Experiment gives unstrained Co (close-packed) a saturation moment per atom of 1.7 μB. At the HSE06 level, Co (P4132) (-1.5% biaxial strain in the (110) plane) shows a magnetic moment of 1.90 μ_B/atom.

At the PBEsol level, Co2NiGa (P4/mmm) (spins up-down-up-down) shows a magnetic moment of 0.00 μ_B/atom.

In the lab, unstrained FePd3 (Cu3Au type, Pm-3m) shows a saturation moment per atom of 1.1 μB (polycrystal, atomically ordered, extrapolated to 0 K, magnetisation). According to HSE06, L12 FePd₃ (-2.4% uniaxial strain along [110]) has a magnetic moment of 1.15 μ_B/atom.

According to PBEsol, FeGaO₄ (I4₁md) (-0.8% biaxial strain in the (001) plane) has a magnetic moment of 0.00 μ_B/atom.

At the BLYP level, MoSe₂ (Pa-3) shows a magnetic moment of 0.59 μ_B/atom.

According to v2-sregTM, Ba2PdNiSb2 (P-6m2) has a magnetic moment of 0.06 μ_B/atom.

At the LDA level, CrFe₂Ru (I4/mmm) shows a magnetic moment of 0.20 μ_B/atom.

According to HSE06, RaMoF₆ (R-3m) (-2% biaxial strain in the (11-20) plane) has a magnetic moment of 0.25 μ_B/atom.

At the r2SCAN level, ScCo₂ (Fd-3m) shows a magnetic moment of 0.70 μ_B/atom.

Experimentally, CrFe2Al (Fm-3m) has a saturation moment per atom of 0.3952 μB (2 K, SQUID). According to r2SCAN+SOC, CrFe₂Al (F-43m) has a magnetic moment of 1.88 μ_B/atom.

At the PBEsol level, TaMoIr2Co4 (Cmmm) shows a magnetic moment of 0.02 μ_B/atom.

According to r2SCAN, Cs2RbRuF6 (I4/m) has a magnetic moment of 0.10 μ_B/atom.